Crystal	Symmetry	Case	experimental value	Theory	Calculated bandgap [eV]
Na2CrF4	P21/c	(010) surface, 14.0 Å film	-	vdW-DF-C09	1.3
Mo2GaC	R3m	(11-20) surface, 7.5 Å film	bulk Mo2GaC (P63/mmc): band gap 0 eV (a metal, no gap)	HSE12	0.0
MgRuGa	I4mm, #107	(110) surface, 11.2 Å film	-	HSEsol+SOC	0.0
Hf<sub>2</sub>VS<sub>4</sub>Te<sub>2</sub>	C2/m, #12	-	-	PBEsol+SOC	0.0